Simulation summary

We ran DFT-PBEsol on Cu₂MgO₃ (Pmmn) and found that its a-axis lattice constant is 4.021 angstrom, its unit-cell parameter b is 9.318 angstrom, its c-axis lattice parameter is 3.180 angstrom, its crystallographic density Dx is 5.558 g/cm³, its average distance from each atom to its closest neighbor is 1.925 angstrom and its shortest O–neighbor distance in the first coordination shell is 1.890 angstrom. As measured, it has a = 4, b = 9.35, c = 3.19 Å (diffraction, on the paper's own axes).

We ran r²SCAN+rVV10 on Si₅C₇ (Amm2) (under an applied pressure of 1 GPa) and found that its a-axis lattice constant is 6.600 angstrom, its unit-cell parameter b is 2.845 angstrom, its c-axis lattice parameter is 16.43 angstrom, its crystallographic density Dx is 2.417 g/cm³, its average distance from each atom to its closest neighbor is 1.604 angstrom and its shortest C–neighbor distance in the first coordination shell is 1.453 angstrom.

When AlCr₂B₂ MAB phase is calculated with DFT-PBEsol, the a-axis lattice constant is 2.902 angstrom, the unit-cell parameter b is 10.97 angstrom, the c-axis lattice parameter is 2.901 angstrom, the crystallographic density Dx is 5.484 g/cm³, the average distance from each atom to its closest neighbor is 2.010 angstrom and the shortest Cr–neighbor distance in the first coordination shell is 2.146 angstrom. When it is measured, a = 2.939, b = 11.06, c = 2.971 Å (powder X-ray diffraction, on the paper's own axes).

We ran DFT-PBE on AlB₃N₄ (R3m) (under an applied pressure of 1.5 GPa) and found that its a-axis lattice constant is 2.707 angstrom, its c-axis lattice parameter is 26.69 angstrom, its crystallographic density Dx is 3.396 g/cm³, its average distance from each atom to its closest neighbor is 1.581 angstrom, its shortest B–neighbor distance in the first coordination shell is 1.527 angstrom and its maximum distance from B to its first-shell neighbors is 1.651 angstrom.

We ran DFT (LDA) on ordered Mg₀.₂₅Zn₀.₇₅O (Pm) (38% unlike-species pairs, Pm ordering) and found that its a-axis lattice constant is 5.541 angstrom, its unit-cell parameter b is 3.217 angstrom, its c-axis lattice parameter is 10.28 angstrom, its crystallographic density Dx is 5.157 g/cm³, its average distance from each atom to its closest neighbor is 1.947 angstrom and its β angle of the conventional unit cell is 90.14 °.

We ran PBE+D3(BJ) on 2H-tungsten diselenide (P6₃/mmc) (-3% (0001) biaxial strain) and found that its a-axis lattice constant is 3.182 angstrom, its c-axis lattice parameter is 12.94 angstrom, its crystallographic density Dx is 9.999 g/cm³, its average distance from each atom to its closest neighbor is 2.520 angstrom, its shortest Se–neighbor distance in the first coordination shell is 2.520 angstrom and its maximum distance from Se to its first-shell neighbors is 2.520 angstrom. Experiment gives unstrained WSe2 (hexagonal, P63/mmc) a = 3.28, c = 12.98 Å and a density of 9.2 g/cm³ (298 K).

When TiVO4 (Pc) is calculated with DFT-PBE, the a-axis lattice constant is 5.493 angstrom, the unit-cell parameter b is 4.610 angstrom, the c-axis lattice parameter is 5.460 angstrom, the crystallographic density Dx is 4.315 g/cm³, the average distance from each atom to its closest neighbor is 1.853 angstrom and the β angle of the conventional unit cell is 115.0 °.

We ran DFT-PBEsol on PtCrTe₄ (P3̄m1) and found that its a-axis lattice constant is 3.961 angstrom, its c-axis lattice parameter is 10.87 angstrom, its crystallographic density Dx is 8.518 g/cm³ and its average distance from each atom to its closest neighbor is 2.684 angstrom.

When zinc-blende titanium carbide (F4̄3m) is calculated with DFT-r2SCAN, the a-axis lattice constant is 4.723 angstrom, the crystallographic density Dx is 3.776 g/cm³ and the average distance from each atom to its closest neighbor is 2.045 angstrom. Measurements on TiC (cubic, Fm-3m) find a density of 4.93 g/cm³ (293 K).

We ran DFT-r2SCAN on SnZrGe₄Si₂O₁₆ (Cm) (ε_[001] = -1.6%, uniaxial) and found that its a-axis lattice constant is 8.946 angstrom, its unit-cell parameter b is 5.854 angstrom, its c-axis lattice parameter is 9.832 angstrom, its crystallographic density Dx is 5.833 g/cm³, its average distance from each atom to its closest neighbor is 1.857 angstrom and its shortest Zr–neighbor distance in the first coordination shell is 2.011 angstrom.

We ran DFT-PBEsol on Zr2GeSiS2 (P-4m2) (-1.6% biaxial strain in the (001) plane) and found that its a-axis lattice constant is 3.503 angstrom, its c-axis lattice parameter is 8.070 angstrom, its crystallographic density Dx is 5.823 g/cm³, its average distance from each atom to its closest neighbor is 2.577 angstrom, its shortest Ge–neighbor distance in the first coordination shell is 2.477 angstrom and its maximum distance from Ge to its first-shell neighbors is 2.810 angstrom.

When CoFeP (Pnma) is calculated with DFT-PBE, the a-axis lattice constant is 5.690 angstrom, the unit-cell parameter b is 3.514 angstrom and the c-axis lattice parameter is 6.518 angstrom.

We ran DFT-PBE on Ga₃In₄Co₃ (Im3̄m) and found that its a-axis lattice constant is 8.998 angstrom.

We ran DFT-PBEsol on ZrCu (Pm3̄m) and found that its a-axis lattice constant is 3.225 angstrom, its crystallographic density Dx is 7.663 g/cm³, its average distance from each atom to its closest neighbor is 2.793 angstrom, its shortest Cu–neighbor distance in the first coordination shell is 2.793 angstrom and its maximum distance from Cu to its first-shell neighbors is 2.793 angstrom. When it is measured, a = 3.256 Å (reference value quoted for comparison with XRD). When ZrCu (amorphous) is measured, the density is 7.3 g/cm³.

We ran DFT-PBE on ScSi2NbO8 (I-4m2) and found that its a-axis lattice constant is 6.542 angstrom, its c-axis lattice parameter is 5.949 angstrom, its crystallographic density Dx is 4.200 g/cm³ and its average distance from each atom to its closest neighbor is 1.711 angstrom.

When Al₆Rh₃Ti (Amm2) (under an applied pressure of 5 GPa) is calculated with DFT-PBEsol, the a-axis lattice constant is 4.323 angstrom, the unit-cell parameter b is 4.335 angstrom, the c-axis lattice parameter is 14.61 angstrom, the crystallographic density Dx is 6.289 g/cm³, the average distance from each atom to its closest neighbor is 2.553 angstrom and the mean distance between the rhodium site and the 14 closest atoms is 2.780 angstrom.

We ran DFT-PBEsol on ZrCoH₃ (zirconium cobalt hydride) (Cmcm) (magnetic ordering: ferromagnetic) (remark: doubtful: the k-mesh, or the interpolation on it, may be too coarse) and found that its a-axis lattice constant is 3.519 angstrom, its unit-cell parameter b is 10.26 angstrom, its c-axis lattice parameter is 4.231 angstrom and its crystallographic density Dx is 6.662 g/cm³. As measured, ZrCoH3 (Cmcm) has a = 3.527, b = 10.463, c = 4.343 Å (powder, 298 K, diffraction, on the paper's own axes) and a density of 6.5 g/cm³.

We ran DFT-r2SCAN on NaBiTi₂O₆ (sodium bismuth titanate) (C2/m) (+2% (100) biaxial strain) and found that its a-axis lattice constant is 10.64 angstrom, its unit-cell parameter b is 5.532 angstrom, its c-axis lattice parameter is 5.737 angstrom, its crystallographic density Dx is 4.499 g/cm³, its average distance from each atom to its closest neighbor is 1.950 angstrom and its shortest Bi–neighbor distance in the first coordination shell is 2.323 angstrom. As measured, unstrained Na0.5Bi0.5TiO3 (alloy, rhombohedral perovskite, R3c) has a density of 6.01 g/cm³ (ceramic, X-ray density, powder XRD Rietveld).

We ran DFT-r2SCAN on Pb2ZrHfO6 (Pmm2) and found that its a-axis lattice constant is 4.124 angstrom, its unit-cell parameter b is 8.253 angstrom, its c-axis lattice parameter is 4.227 angstrom, its crystallographic density Dx is 9.004 g/cm³, its average distance from each atom to its closest neighbor is 2.135 angstrom and its shortest Zr–neighbor distance in the first coordination shell is 1.979 angstrom.

When ordered Sn₀.₇₅Ge₀.₂₅O (Cm) is calculated with rev-vdW-DF2, the a-axis lattice constant is 5.024 angstrom, the unit-cell parameter b is 4.623 angstrom, the c-axis lattice parameter is 11.83 angstrom, the crystallographic density Dx is 5.957 g/cm³, the average distance from each atom to its closest neighbor is 2.082 angstrom and the β angle of the conventional unit cell is 91.30 °.

We ran DFT-PBE on C₂Si (P3m1) (-2.4% (0001) biaxial strain) and found that its a-axis lattice constant is 2.871 angstrom, its c-axis lattice parameter is 7.249 angstrom, its crystallographic density Dx is 3.345 g/cm³, its average distance from each atom to its closest neighbor is 1.705 angstrom, its shortest Si–neighbor distance in the first coordination shell is 1.800 angstrom and its maximum distance from Si to its first-shell neighbors is 1.895 angstrom.

We ran DFT-PBE on Cd₆Fe₄Mn₂Ho (Immm) and found that its a-axis lattice constant is 5.148 angstrom, its unit-cell parameter b is 9.349 angstrom and its c-axis lattice parameter is 9.557 angstrom.

When ScInNP (P3m1) (+1.5% (0001) biaxial strain) is calculated with DFT-PBE, the a-axis lattice constant is 3.893 angstrom, the c-axis lattice parameter is 6.152 angstrom, the crystallographic density Dx is 4.210 g/cm³, the average distance from each atom to its closest neighbor is 2.290 angstrom, the shortest N–neighbor distance in the first coordination shell is 2.210 angstrom and the maximum distance from N to its first-shell neighbors is 2.264 angstrom.

We ran DFT-PBEsol on Sc2GaY2N5 (I4/mmm) and found that its a-axis lattice constant is 3.309 angstrom, its c-axis lattice parameter is 22.51 angstrom, its crystallographic density Dx is 5.491 g/cm³, its average distance from each atom to its closest neighbor is 2.159 angstrom, its shortest Ga–neighbor distance in the first coordination shell is 2.033 angstrom and its maximum distance from Ga to its first-shell neighbors is 2.033 angstrom.